Computed values

arsenopyrite-type FeSbS by r²SCAN+rVV10 -> V/N 16.3 Å³/atom [measured: volume 16.59 Å³/atom (diffraction)]
BaHg₂Bi (Fm3̄m) by r²SCAN -> ΔH_f -0.56 eV/atom
HfCuSiAs(102) surface (P4/nmm) by r²SCAN -> work function 4.23 eV
Mg₂GeSe₄ (Pnma) by Boltzmann equation in r²SCAN+rVV10 -> off-diagonal fraction κ_OD/κ_L at room temperature (BTE, r2SCAN) 7.47 %, ratio of maximum to minimum directional lattice thermal conductivity at room temperature from the Boltzmann transport equation with the r2SCAN functional 1.87, lattice thermal conductivity along the least conductive direction at room temperature (BTE, r2SCAN) 2.21 W/(m·K), r2SCAN Boltzmann-equation mean phonon linewidth relative to frequency at room temperature 2.18 %, average κ_L at room temperature (BTE, r2SCAN) 3.16 W/(m·K)
TiNbC₂ (R3̄m) by G₀W₀@r²SCAN -> excited-electron lifetime at 2 eV from one-shot GW 9.1 fs, G0W0 electron inelastic mean free path at 2 eV 4.4 nm, G0W0 electron inelastic mean free path at 5 eV 1.1 nm, inelastic lifetime τ of 2 eV holes in the G0W0 approximation 13.2 fs, hole IMFP at 2 eV (G0W0) 9.6 nm
Nb5Sb4 (I4/m) by r²SCAN+rVV10 -> shear modulus 55 GPa, Young's modulus E 141 GPa
Pd₂AsSe (P6̄m2) by r²SCAN+rVV10 -> V/N 17.8 Å³/atom
BeFe₂O₄(310) surface (Pnma) by r²SCAN+U -> surface energy per unit area 1.50 J/m^2
MgAl₂Te₄ (I4̄) by HSE -> computed VBM–CBM gap 2.94 eV
Ge3Ir2Te3 (R-3) by r²SCAN -> magnetization M 0.00 μB per atom
CaMg2N2 (P-3m1) by r²SCAN+rVV10 -> density 2.99 g/cc, decomposition energy (negative if stable) -56 meV/atom, cohesion energy 4.12 eV/atom
LaZnSbO (P4/nmm) by HSE -> computed minimum direct energy gap 0.59 eV
Ag₂GaBS₄ (I4̄) by the Bethe-Salpeter equation for an X-ray absorption spectrum (on r²SCAN's bands) -> σ_abs at the first S K-edge XAS peak (BSE) 0.23 Mb
Ag₂InGaTe₂Se₂ (C2) by HSE06, with r²SCAN's spin-orbit correction -> computed band gap energy E_g of the photodiode material 1.01 eV
Ca₃SnSe₄ (R3̄m), temperature: 600, bands: hse06, carriers: holes, doping: 19 by AMSET without the carriers' screening of phonons (r²SCAN's bands fitted to HSE06's, with spin-orbit coupling) -> Seebeck coefficient calculated with AMSET at 600 K and a hole concentration of 10¹⁹ cm⁻³ 385 μV K⁻¹, AMSET-calculated p-type power factor maximized over carrier concentration at 600 K 1.9 μW/(cm K²), maximum p-type power factor along the best axis at 600 K from AMSET 3.4 μW/(cm K²), p-type power factor anisotropy at 600 K (AMSET, best-axis peak over worst-axis value at the same doping) 55.4, maximum p-type thermoelectric figure of merit at 600 K (assumed κ_L) 0.10
Na5GaGe2 (P21/m) by r²SCAN, from the elastic constants -> v_L (polycrystal) 3.83 km/s, shear-wave speed in the polycrystal 2.19 km/s, Debye temperature (T_D) derived from the elastic tensor 237 K
Hg₂CdSeS₂ (Cmc2₁) by r²SCAN+rVV10 -> computed VBM–CBM gap 0.25 eV
Ga₂Te₃ (Cc) by r²SCAN (remark: without LO-TO splitting) -> highest optical phonon frequency at Γ 232 cm-1
Al₂TiO₅ (Pnma) by r²SCAN -> ΔH_f -3.02 eV/atom [measured: Al2TiO5 (rhomb, Cmcm): formation enthalpy -2607.1 kJ/mol (298 K)]
LiSn (Fd3̄m) by r²SCAN+rVV10 -> magnetization M 0.00 μB per atom
YSbO4 (P4/nbm) by r²SCAN -> ΔH_f -2.56 eV/atom
CdInSbTe (R3m) by DD-r²SCANH with spin-orbit coupling -> computed VBM–CBM gap 0.67 eV
Sc₄HfN₅ (I4/mmm) by r²SCAN -> compression modulus 227 GPa
orthorhombic LaTiO₃ by r²SCAN+U -> density 6.18 g/cc, decomposition energy (negative if stable) -69 meV/atom